Calculated properties

* quartz-type germanium(IV) oxide, uniaxial strain ∥ [0001]: -1%: DFT-r2SCAN atomic volume 13.5 Å³/atom; vs lab value: unstrained GeO2 (P3121): volume = 13.54 Å³/atom (298 K, diffraction)
* monoclinic Cu2CdSiTe4 [No. 5]: PET-OMat-S+D3(BJ) (machine-learned potential) atomic volume 27.4 Å³/atom